Benchmark for C40H42 (P-1)

Volume. Experiment gives 9.01 Å³/atom (100 K, diffraction) and 9.24 Å³/atom (100 K, diffraction). Calculations give 8.834 Å³/atom with rVV10.